{"formula": "Bi₂MnTe₄", "sg": "R3̄m, #166", "case": "ε_biax = -1.5% in the (0001) plane", "xc": "rev-vdW-DF2", "cell parameter a [angstrom]": 4.253, "unit-cell parameter c [angstrom]": 41.67, "density [g/cm3]": 7.502, "mean nearest-neighbor separation [angstrom]": 2.981, "shortest bond length from Bi to its first coordination sphere [angstrom]": 3.047, "longest Bi–neighbour distance in the first coordination sphere [angstrom]": 3.288, "experiment": "unstrained Bi2MnTe4 (R-3m): a = 4.331, c = 40.915 Å (powder X-ray diffraction refinement)"}
{"formula": "Nb₂C (diniobium carbide)", "sg": "P3̄m1, #164", "xc": "GGA-PBEsol", "electronic DOS in a window of about ±0.2 eV centered on the Fermi energy [states/eV per atom]": 0.477, "⟨vF⟩ [10⁵ m/s]": 2.899, "free-carrier plasma energy in the c direction [eV]": 3.297, "orientation-averaged ρλ product [10⁻¹⁶ Ω m²]": 18.71, "bulk resistivity × MFP, basal plane [10⁻¹⁶ Ω m²]": 18.76, "out-of-plane (c-axis) ρλ product [10⁻¹⁶ Ω m²]": 18.61}
{"formula": "YSi₂TaO₈", "sg": "I4̄m2, #119", "xc": "MACE-MPA-0 (machine-learned potential)", "bulk modulus B0 [GPa]": 194}
{"formula": "CoRuSi₂", "sg": "P2₁, #4", "case": "ε_biax = -3% in the (001) plane", "xc": "GGA-PBEsol", "cell parameter a [angstrom]": 4.424, "b [angstrom]": 4.423, "unit-cell parameter c [angstrom]": 4.718, "density [g/cm3]": 7.776, "mean nearest-neighbor separation [angstrom]": 2.309, "shortest bond length from Co to its first coordination sphere [angstrom]": 2.308}
{"formula": "Ni₃PdSiGe₃", "sg": "Pm, #6", "xc": "optB86b-vdW", "electronic DOS in a window of about ±0.2 eV centered on the Fermi energy [states/eV per atom]": 0.313}
{"formula": "delafossite CuInO2", "sg": "R-3m", "xc": "GGA-PBE", "V/N [A^3/atom]": 14, "experiment": "volume 13.60 Å³/atom (diffraction)"}
{"formula": "NiPd", "sg": "P6̄m2, #187", "case": "ε_biax = +2.25% in the (101̄0) plane", "xc": "SCAN", "remark": "doubtful: the cells may be in different spin or electronic states, so their differences needn't come from the stated change", "electronic DOS in a window of about ±0.2 eV centered on the Fermi energy [states/eV per atom]": 1.548, "⟨vF⟩ [10⁵ m/s]": 2.617, "spin polarisation of the electronic states near the Fermi level [%]": -81.38, "highest spin magnetic moment among all atomic sites [μ_B]": 0.939}
{"formula": "Mo₃WS₆Se₂", "sg": "Pmm2, #25", "xc": "vdW-DF-cx", "calculated energy band gap [eV]": 0.8}
{"formula": "Sn₃Ag₁₂Sb", "sg": "Pmm2, #25", "case": "-4.5% axial strain along [100] at fixed cross-section", "xc": "r²SCAN", "electronic DOS in a window of about ±0.4 eV centered on the Fermi energy [states/eV per atom]": 0.235, "ΔE vs. the undeformed cell [meV per atom]": 18.72, "uniaxial normal stress (compression negative) [GPa]": -7.570}
{"formula": "Ga₇N₂P₅", "sg": "R3m, #160", "case": "ε_biax = +0.5% in the (0001) plane", "xc": "GGA-PBEsol", "(0001) out-of-plane strain [%]": -0.232}
{"formula": "ordered In₀.₅Ga₀.₅Sb", "sg": "P3m1, #156", "xc": "GGA-PBEsol", "V/N [A^3/atom]": 32}
{"formula": "ScGa3O6", "sg": "Cm", "case": "+1% biaxial strain in the (001) plane", "xc": "PET-OMAD-S (machine-learned potential)", "V/N [A^3/atom]": 11}
{"formula": "spinel zinc thioaluminate", "xc": "PBE0@PBE", "calculated energy band gap [eV]": 4.1, "experiment": "band gap 3.5 eV (single crystal, 300 K, optical absorption edge)"}
{"formula": "ordered Hf₀.₂₅Zr₀.₇₅O₂", "sg": "P4̄m2, #115", "case": "ε_biax = -1.5% in the (001) plane", "xc": "GGA-PBE", "cell parameter a [angstrom]": 3.562, "unit-cell parameter c [angstrom]": 10.62, "density [g/cm3]": 7.150, "mean nearest-neighbor separation [angstrom]": 2.061, "shortest bond length from O to its first coordination sphere [angstrom]": 2.058, "longest O–neighbour distance in the first coordination sphere [angstrom]": 2.064}
{"formula": "β-cesium chloride", "xc": "PBEsol+SOC", "V/N [A^3/atom]": 41, "experiment": "volume 43.24 Å³/atom (diffraction)"}
{"formula": "RePtS₂Se₂", "sg": "P3m1, #156", "xc": "rSCAN", "calculated energy band gap [eV]": 0.0}
{"formula": "GeSnS₂Se₂", "case": "atomically thin sheet, uniaxial strain of +1.2% parallel to the shortest primitive vector", "xc": "HSEsol", "conduction band minimum below the vacuum level [eV]": 5.5}
{"formula": "rutile GeO2", "sg": "P42/mnm", "case": "+2% biaxial strain in the (001) plane, other dimensions held", "xc": "GGA-PBE", "mean nearest-neighbor separation [angstrom]": 1.908, "shortest bond length from Ge to its first coordination sphere [angstrom]": 1.908, "longest Ge–neighbour distance in the first coordination sphere [angstrom]": 2.001}
{"formula": "WMo3", "sg": "R-3m", "xc": "GGA-PBE", "V/N [A^3/atom]": 16}
{"formula": "β-tungsten monoboride", "sg": "Cmcm, #63", "xc": "r²SCAN", "electronic DOS in a window of about ±0.2 eV centered on the Fermi energy [states/eV per atom]": 0.371, "⟨vF⟩ [10⁵ m/s]": 7.021, "melting temperature [K]": 2741, "experiment": "melting point 2800 °C (β, congruent, approximate)"}
{"formula": "Cd₃MgS₂Se₂", "sg": "Amm2, #38", "xc": "SevenNet-0 (machine-learned potential)", "shear modulus (VRH average) [GPa]": 13.71, "Hill-averaged Young's modulus [GPa]": 37.44}
{"formula": "Si3C2Ge", "sg": "P3m1", "case": "at 1.5 GPa", "xc": "GFN1-xTB (tight binding)", "V/N [A^3/atom]": 15}
{"formula": "Ag2CuSn", "sg": "Pmn21", "case": "at 20 GPa", "xc": "SevenNet-0 (machine-learned potential)", "V/N [A^3/atom]": 15}
{"formula": "SnGeSeTe", "sg": "P4/mmm", "xc": "GGA-PBEsol", "cell parameter a [angstrom]": 4.239, "unit-cell parameter c [angstrom]": 5.901, "density [g/cm3]": 6.231, "mean nearest-neighbor separation [angstrom]": 2.951}
{"formula": "CdSn₂MgO₄", "sg": "Pm, #6", "xc": "MACE-MPA-0 (machine-learned potential)", "ΔEf [eV/atom]": -1.6}
{"formula": "GeSi₃C₃Sn", "sg": "Cm, #8", "case": "biaxially strained by +2.25% in the (001) plane, cell otherwise fixed", "xc": "r²SCAN", "electronic DOS in a window of about ±0.2 eV centered on the Fermi energy [states/eV per atom]": 0.041, "average of the two in-plane principal stresses (tension taken as positive) [GPa]": 7.395}
{"formula": "Al₂Ga₄SbPAs₄", "sg": "C2, #5", "case": "ε_biax = -2% in the (001) plane", "xc": "GGA-PBEsol", "directionally averaged hole effective mass (harmonic mean) [mₑ]": 0.129, "ΔE vs. the undeformed cell [meV per atom]": 6.788, "average of the two in-plane principal stresses (tension taken as positive) [GPa]": -2.332}
{"formula": "zincblende hafnium carbide", "sg": "F4̄3m, #216", "xc": "GGA-PBE", "density [g/cm3]": 9.882, "mean nearest-neighbor separation [angstrom]": 2.182, "cell parameter a [angstrom]": 5.040, "shortest Hf nearest-neighbor distance [angstrom]": 2.182, "experiment": "HfC (cubic, Fm-3m): density 12.3 g/cm³ (293 K)"}
{"formula": "chalcopyrite silver indium sulfide", "xc": "r²SCAN", "remark": "without LO-TO splitting", "highest-frequency Γ mode without LO–TO splitting [cm⁻¹]": 324}
{"formula": "ordered PbS₀.₄Se₀.₆", "sg": "R3̄m, #166", "case": "uniaxially strained by +1% along [112̄0]", "xc": "GGA-PBE", "V/N [A^3/atom]": 29}
{"formula": "CuO (cupric oxide)", "sg": "P4₂/mmc, #131", "case": "uniaxially strained by -1% along [110]", "xc": "GGA-PBE", "remark": "without LO-TO splitting", "highest-frequency Γ mode without LO–TO splitting [cm⁻¹]": 516, "experiment": "unstrained CuO (monoclinic (tenorite), C2/c): highest zone-centre phonon 625 cm⁻¹ (powder, 300 K, Raman spectroscopy)"}
{"formula": "zincblende zinc sulfide", "sg": "F4̄3m, #216", "xc": "HSE06@PBE", "calculated minimum direct band gap [eV]": 3.134, "experiment": "band gap 3.67 eV (cubic, 298 K)"}